Calculated properties

When SnGe7Se8 (Cm) (biaxially strained by +1.6% in the (001) plane) is calculated with r²SCAN+rVV10, the directional harmonic mean hole mass ⟨1/mh*⟩⁻¹ is 1.405 m_e, the strain energy Es is 3.444 meV atom⁻¹ and the avg. in-plane stress (+ = tension) is 1.356 GPa.
When a two-dimensional crystal of zinc cobalt bromide (Zn3CoBr8) is calculated with HSE, the maximum local spin moment is 2.648 μ_B.
We ran PET-OMAD-S (machine-learned potential) on mercury zinc telluride (Hg4ZnTe5) (I-4m2) and found that its lowest ω_opt(Γ) (< 0 if imaginary) is 11.62 cm^-1.
We ran LDA on ZrGeO4 (Cmmm) (+2% uniaxial strain along [100]) and found that its cell volume per atom is 11 Å3/atom. As measured, unstrained ZrGeO4 (I41/a) has a volume of 10.41 Å³/atom (diffraction).
We ran PBE+U on cubic perovskite KNiF3 (Pm-3m) (-1.2% uniaxial strain along [110]) (remark: doubtful) and found that its directional harmonic mean hole mass ⟨1/mh*⟩⁻¹ is 6.180 m_e.
When a two-dimensional crystal of TiTaS2Te2 is calculated with GGA-PBEsol, the density of states within about 0.2 eV of the Fermi energy is 0.593 states/eV per atom.
When aluminum lead tin oxide (Al2PbSnO6) (P4/mmm) is calculated with GGA-PBEsol, the density of states within about 0.2 eV of the Fermi energy is 0.329 states/eV per atom.
When Li2SnF6 (P-31m) (-0.5% uniaxial strain along [11-20]) is calculated with GGA-PBE, the static dielectric constant κ is 8.
We ran SevenNet-0 (machine-learned potential) on MnRuPt3Ni3 intermetallic (P4mm) (remark: doubtful: it relaxed to a cell whose proportions differ from the given one's by over 8%) and found that its cell volume per atom is 13 Å3/atom.
We ran rigid-ion Morse (force field) on LiNbO3-type manganese metastannate (biaxially strained by +2% in the (0001) plane) and found that its cell volume per atom is 12 Å3/atom. Experimentally, unstrained MnSnO3 (R-3) has a volume of 12.02 Å³/atom (diffraction).
When Hf3N4 (hafnium(IV) nitride) (Fd-3m) is calculated with rSCAN, the calculated direct gap Eg,dir is 1.482 eV. In experiments on Hf3N4 (cubic (c-Hf3N4), I-43d), the band gap is 1.8 eV.
When HfGeO4 (hafnium germanate) (P-4m2) is calculated with GGA-PBEsol, the electron band mass is 0.25 m_e.